When a (10-10) film of Sc3NiAl3Si2 (about 11 Å thick (on the ordered crystal's own axes), with Y for the outermost Sc) is calculated with r2SCAN-L, the density of electronic states g(E) within roughly 0.2 eV on either side of the Fermi level is 0.295 states/eV per atom.
We ran GFN1-xTB (tight binding) on B substituting for Ge (site 1 of 9) in Ge9Si5 (Imm2) (1 in 18) and found that its theoretical HOMO-LUMO gap is 0.000 eV.
When the point defect Se_Te in trigonal Mo2S3Te (P-3m1) (1 in 6) is calculated with rev-vdW-DF2, the theoretical maximum gap around the Fermi energy is 0.220 eV and the theoretical HOMO-LUMO gap is 0.220 eV.
We ran DFT-HSE06 on a sheet of hexagonal molybdenum(IV) telluride (MoTe2) (P-6m2) (2 layers) and found that its conduction-band effective mass is 0.51 m0.
We ran DFT-HSE06 on the (100) surface of Nb4Mo (I4/m) (10.9 Å film) and found that its work function Φ is 3.90 eV.
When the (110) facet of cubic La2IrPd (Fm-3m) (10.1 Å film) is calculated with PET-OMAD-S (machine-learned potential), the specific surface energy is 0.76 J m⁻².
We ran DFT-HSE06 on the (10-10) facet of hexagonal cadmium(II) oxide (CdO) (P63/m) (19.7 Å film) and found that its theoretical direct gap E_g,dir is 1.341 eV. When bulk CdO (rock salt, Fm-3m) is measured, the smallest direct gap is 2.3 eV.
When the (100) facet of tetragonal LaRu2Ge2 (I4/mmm) (8.5 Å film) is calculated with DFT (LDA), the work function Φ is 4.41 eV.
When the (010) facet of orthorhombic MgZn3O4 (Cmcm) (7.8 Å film) is calculated with HSE12s, the theoretical E_g is 0.73 eV. Measurements on MgZn3O4 (alloy, P63mc) find a band gap of 3.83 eV (film, optical absorption).
We ran r2SCAN+D3(BJ)-ATM on the (010) facet of orthorhombic Cu3SbTe4 (Pmn21) (14.6 Å film) and found that its work function Φ is 5.10 eV.
We ran TASK on the (100) facet of orthorhombic Ca2Al3 (Fdd2) (7.6 Å film) and found that its density of electronic states g(E) within roughly 0.2 eV on either side of the Fermi level is 0.523 states/eV per atom.
When the (010) facet of orthorhombic Ni5Ge (Cmmm) (20.7 Å film) is calculated with HISS (remark: doubtful: the cells may be in different spin or electronic states, so their differences needn't come from the stated change), the density of electronic states g(E) within roughly 0.2 eV on either side of the Fermi level is 0.233 states/eV per atom, the DOS spin polarization near E_F is -5.06 % and the largest single-site spin moment (m_max) is 0.908 Bohr magnetons.
When tetragonal SrNi4Ga2 (I4/mcm) is calculated with MACE-MPA-0 (machine-learned potential), the minimum optical phonon frequency ω_min at the Γ point (imaginary modes negative) is 53.96 cm⁻¹.
When a neutral Li interstitial in Li3As (P63/mmc) (24-atom cell, As-rich) is calculated with DFT-HSE06 (remark: doubtful: it includes the strain energy of another functional's geometry), the defect formation energy is 1.96 eV.
When the (110) facet of tetragonal NbWMo3 (I4mm) (8.9 Å film) is calculated with DFT-HSE06 (remark: doubtful: it includes the strain energy of another functional's geometry), the specific surface energy is 3.25 J m⁻².
When monoclinic NiAgRuCu2Al5 (Cm) is calculated with DFT-HSE06, the atomic volume is 14.5 Å³ per atom.
When tetragonal Ba2CdSe2F2 (P-4m2) is calculated with DFT-HSE06, the theoretical maximum gap around the Fermi energy is 2.862 eV and the theoretical HOMO-LUMO gap is 2.862 eV.
We ran DD-r2SCANH on the point defect Ga_B in tetragonal sodium tetrahydroborate (P42/nmc) (1 in 8) and found that its theoretical maximum gap around the Fermi energy is 8.776 eV and its theoretical HOMO-LUMO gap is 8.776 eV.
When LaPd4Ga (Cmmm) is calculated with MACE-MPA-0 (machine-learned potential), the formation energy per atom is -0.80 eV per atom.
When tetragonal BaEu3H4Cl4 (I4mm) is calculated with DFT-HSE06, the formation energy per atom is -1.68 eV per atom.
When monoclinic MnAlB (C2/m) is calculated with PET-OMat-S (machine-learned potential), the bulk modulus B_0 is 156 GPa.
We ran DFT-r2SCAN on orthorhombic Ta13Mo3 (Amm2) and found that its density of electronic states g(E) within roughly 0.4 eV on either side of the Fermi level is 1.081 states/eV per atom.
When the (0001) facet of trigonal Ag8Cu (P-31m) (6.9 Å film) is calculated with BEEF-vdW (remark: doubtful: it includes the strain energy of another functional's geometry), the specific surface energy is 0.74 J m⁻².
When trigonal Zr3Ta3Al2C4 (P3m1) is calculated with HSE12, the density of electronic states g(E) within roughly 0.4 eV on either side of the Fermi level is 0.249 states/eV per atom.
We ran DFT (LDA) on trigonal W3VS5Se3 (P3m1) (remark: doubtful: the run may have ended in a false, metastable or unconverged electronic or spin state) and found that its DOS spin polarization near E_F is -0.97 % and its largest single-site spin moment (m_max) is 0.231 Bohr magnetons.
When the point defect Zn_i× in rhombohedral zinc tin trioxide (ZnSnO3) (R32) (40-atom cell) is calculated with B3LYP, the theoretical maximum gap around the Fermi energy is 2.183 eV and the theoretical HOMO-LUMO gap is 0.000 eV. Experimentally, undoped ZnSnO3 (R-3) has a band gap of 3.7 eV (powder, optical absorption).
When triclinic LiLuSeS (P1) is calculated with r2SCAN+rVV10, the formation energy per atom is -2.04 eV per atom.
When the point defect Cu_Ta in double perovskite strontium aluminum tantalate (14.3% Cu) is calculated with DFT-HSE06, the theoretical maximum gap around the Fermi energy is 3.809 eV and the theoretical HOMO-LUMO gap is 1.514 eV.
When the (11-20) facet of trigonal SrVZnF6 (P312) (5.4 Å film) is calculated with DFT-PBEsol, the specific surface energy is 0.54 J m⁻².
When a (100) film of BaZnTiSe4 (about 12 Å thick (on the ordered crystal's own axes)) is calculated with DFT-HSE06, the E_vac − E_CBM is 3.73 eV.
When the (100) surface of MoCo2Pt (I-4m2) (7.3 Å film) is calculated with BLYP, the density of electronic states g(E) within roughly 0.2 eV on either side of the Fermi level is 1.395 states/eV per atom, the DOS spin polarization near E_F is -30.36 % and the largest single-site spin moment (m_max) is 1.551 Bohr magnetons.
We ran r2SCAN+rVV10 on a sheet of alpha-TiCl3 (R-3) (2 layers) and found that its E_vac − E_CBM is 5.26 eV.